Within GGA-PBEsol, L21 FeCo2Ge is found to have a net moment of 1.34 μB per atom. In experiments on it, the saturation moment per atom is 1.525 μB (polycrystal, magnetometry).
Within DFT-LDA, MnAu2(001) surface (space group I4/mmm, tetragonal) (d_slab = 4.3 Å) is found to have a net moment of 1.44 μB per atom.